Within HSE06+D3, a 2D slab of triclinic AlCdCl4 in P-1, #2 (1L) is found to have a theoretical lowest direct bandgap of 4.284 eV.

Within PBEsol, the orthorhombic CCsNSe(100) surface in Pnma, #62 (8.1 Å thick film) is found to have a theoretical lowest direct bandgap of 3.896 eV.

Within GW (G0W0@r²SCAN), the tetragonal BaGeLi2O4(100) surface in I-42m, #121 (8.1 Å thick film) is found to have a theoretical lowest direct bandgap of 5.493 eV.

GeS in P63mc was studied in HSE06, where its theoretical lowest direct bandgap equals 1.424 eV. When GeS (Pnma) is measured, the smallest direct gap is 1.6 eV (single crystal, room-temperature absorption).

monoclinic ordered In0.5Ga0.5Se in C2/m, #12 was studied in HSE12, where its theoretical lowest direct bandgap equals 1.798 eV.

the orthorhombic FrNa2P(100) surface in Pmmn, #59 (9.9 Å thick film) was studied in HSE06, where its theoretical lowest direct bandgap equals 0.743 eV.

the trigonal C3Si5(11-20) surface in P3m1, #156 (4.8 Å thick film) was studied in HSE06 (remark: doubtful), where its theoretical lowest direct bandgap equals 0.324 eV.

Within HSE12s, the trigonal BeTe2Zn(11-20) surface in P3m1, #156 (6.2 Å thick film) is found to have a theoretical lowest direct bandgap of 2.972 eV.

the trigonal Br6CdCsSc(11-20) surface in P312, #149 (3.5 Å thick film) was studied in HISS, where its theoretical lowest direct bandgap equals 5.148 eV.

the cubic AgCs2F6Lu(110) surface in Fm-3m, #225 (12.9 Å thick film) was studied in N12-SX, where its theoretical lowest direct bandgap equals 3.975 eV.

Within MS2, the monoclinic GaInTe3(010) surface in P2_1/c, #14 (8.1 Å thick film) is found to have a theoretical lowest direct bandgap of 1.323 eV.

the cubic CaF6Sn(001) surface in Fm-3m, #225 (12.7 Å thick film) was studied in LDA, where its theoretical lowest direct bandgap equals 4.881 eV.

Within LDA, the hexagonal AsKRb2(0001) surface in P6_3/mmc, #194 (10.7 Å thick film) (remark: doubtful: the gap is so narrow that the bands may be crossed or inverted) is found to have a theoretical lowest direct bandgap of 0.239 eV.

the trigonal CuLaS2(11-20) surface in P3m1, #156 (6.1 Å thick film) was studied in HSE12, where its theoretical lowest direct bandgap equals 2.875 eV.

Within PBEsol, the anti-CdCl2-type caesium oxide(11-20) surface in R-3m, #166 (12.4 Å thick film) is found to have a theoretical lowest direct bandgap of 0.928 eV. Experiment gives bulk Cs2O (R-3m) a smallest direct gap of 2.2 eV (powder, 4.2 K, optical absorption).

Within HISS+SOC, the wurtzite-derived Mg2N3Sb(110) surface (5.1 Å thick film) is found to have a theoretical lowest direct bandgap of 2.478 eV.